Q: What does MACE-MPA-0 (machine-learned potential) give for ZnMg5O6 (Amm2)?
A: The volume is 11 Å³/atom.

Task: estimate the PET-OMat-S (machine-learned potential) result for NiPtTe2 (P-3m1) (+1.5% uniaxial strain along [1-100], other dimensions held).
Answer: strain energy per atom 1.957 meV/atom and longitudinal stress in uniaxial tension (+) or compression (−) 2.004 GPa

Q: What does GLLB-SC give for ordered WS1.5Se0.5 (P3m1) (+2% uniaxial strain along [11-20])?
A: The m_h* (harmonic average over directions) is 0.669 m₀.

Q: What does PBEsol give for Na2PF (P3) (-0.75% uniaxial strain along [0001])?
A: The electronic density of states near the Fermi level (within about 0.4 eV) is 0.393 states/eV per atom, the strain energy per atom is 0.168 meV/atom and the longitudinal stress in uniaxial tension (+) or compression (−) is -0.301 GPa.

Task: estimate the vdW-DF result for YAgCs2Br6 (P4/mmm) (P4/mmm order with 67% unlike pairs) (remark: doubtful: it includes the strain energy of another functional's geometry).
Answer: total-energy difference E − E(ordered Fm-3m) 21.36 meV/atom

Q: What does MACE-MPA-0 (machine-learned potential) give for NaScPBr (R3m)?
A: The elastic stiffness coefficient c44 is 13.70 GPa, the Poisson's ratio ν_H in the Hill approximation is 0.264, the longitudinal sound speed in the polycrystalline material is 4.530 km s⁻¹, the polycrystalline shear wave velocity is 2.564 km s⁻¹ and the Debye characteristic temperature from elastic data is 293.6 K.

Task: estimate the r2SCAN result for ordered Mg0.6Zn0.4O (R-3m) (-1.5% biaxial strain in the (0001) plane).
Answer: electron band mass 0.35 m₀

Q: What does PBE give for Mn6AuGaC2 (P4/mmm) (+1% biaxial strain in the (100) plane)?
A: The N(E_F) is 0.611 states/eV per atom, the DOS spin polarization near E_F is -53.02 %, the highest spin magnetic moment among all atomic sites is 2.724 μB, the strain energy per atom is 2.105 meV/atom and the direction-averaged in-plane stress σ_ip (positive for tension) is 2.833 GPa.

Task: estimate the Tersoff (force field) result for ordered Ge0.875Si0.125 (Pmm2) (+3% biaxial strain in the (100) plane, other dimensions held).
Answer: strain energy per atom 22.82 meV/atom and direction-averaged in-plane stress σ_ip (positive for tension) 5.124 GPa

Task: estimate the PBEsol result for Al2SnGeO6 (R3) (+2.4% biaxial strain in the (0001) plane).
Answer: volume 11 Å³/atom

Task: estimate the PET-OMAD-S (machine-learned potential) result for Sn3Si2C3 (Amm2).
Answer: ΔE_f 0.8 eV/atom

Q: What does PBE+D3(BJ) give for Pt3NbS6Se2 (P2/m) (at 2 GPa)?
A: The a-axis length is 5.014 Å, the lattice constant b is 3.549 Å, the c lattice constant is 12.12 Å, the ρ is 7.917 g/cc, the mean NN distance is 2.425 Å and the shortest Pt–neighbor distance in the first coordination shell is 2.381 Å.

Q: What does PET-OMat-S (machine-learned potential) give for Ga2Co2Ce (I4/mmm)?
A: The elastic stiffness coefficient c44 is 33.66 GPa.

Task: estimate the r2SCAN result for ordered Ta0.5Nb0.5P (R-3m) (on the lattice of TaNbAs2).
Answer: electronic density of states near the Fermi level (within about 0.2 eV) 0.856 states/eV per atom

Task: estimate the PET-MAD-S 1.6 (machine-learned potential) result for Zn5Pt5Li2 (Cmm2) (-1% biaxial strain in the (001) plane).
Answer: volume 16 Å³/atom

Q: What does PET-OMAD-S (machine-learned potential) give for Mg4PI5 (P-62m)?
A: The bulk modulus B is 24 GPa.

Q: What does HSE06@PBE give for GaBNP (P-6m2) (at 1 GPa)?
A: The theoretical E_g^dir is 1.269 eV.

Q: What does PBEsol give for PtTiSi (Pnma) (on the lattice of ZrPtSi)?
A: The bulk modulus B is 127 GPa.

Task: estimate the r2SCAN result for Al2GaBN4 (Pm).
Answer: electron band mass 0.34 m₀

Task: estimate the LDA result for Mo2Se3Te (P3m1) (P3m1 order with 6% unlike pairs).
Answer: theoretical band gap 0.5 eV
Experimentally, Mo2Se3Te (alloy, P63/mmc) has an optical gap of 1.42 eV (1 layer, photoluminescence peak).

Task: estimate the PBEsol0 result for AlGaInAs3 (P3m1).
Answer: theoretical E_g^dir 1.410 eV

Q: What does r2SCAN give for Sn4AuPd6Ag (P-3m1) (at 6 GPa)?
A: The theoretical band gap is 0.0 eV.

Q: What does PBE give for B2NP (P-4m2) (Pm order with 67% unlike pairs)?
A: The total-energy difference E − E(ordered R3m) is -25.66 meV/atom.

Q: What does PBEsol give for fcc Hf?
A: The volume is 21 Å³/atom.
As measured, Hf (P63/mmc) has a volume of 22.38 Å³/atom (diffraction).

Q: What does RPBE give for Mg4TeSe3 (R3m) (-1% biaxial strain in the (0001) plane)?
A: The theoretical band gap is 1.6 eV.

Task: estimate the PBE result for ZnNa2Se2 (Ibam).
Answer: m_h* (harmonic average over directions) 0.525 m₀

Q: What does PBEsol give for VHfO4 (Cmmm) (at 2 GPa)?
A: The volume is 11 Å³/atom.

Q: What does LDA give for β-CsCl?
A: The theoretical band gap is 4.7 eV.
Experimentally, CsCl (Pm-3m) has a band gap of 8.2 eV.

Task: estimate the MACE-MPA-0 (machine-learned potential) result for AlSb (Pa-3).
Answer: bulk modulus B 49 GPa
When AlSb (F-43m) is measured, the bulk modulus is 56 GPa.

Task: estimate the rev-vdW-DF2 result for ordered PdSe1.5S0.5 (P21) (-1% biaxial strain in the (001) plane).
Answer: maximum first-shell bond length around palladium 2.484 Å and (001) out-of-plane strain 2.934 %

Q: What does AM05 give for ScBiO3 (Pm-3m) (remark: doubtful: it includes the strain energy of another functional's geometry)?
A: The energy relative to the P3m1 phase is 96.55 meV/atom.

Q: What does PET-OMat-S (machine-learned potential) give for ordered Nb3Ga0.5Al0.5 (Pm-3)?
A: The volume is 18 Å³/atom.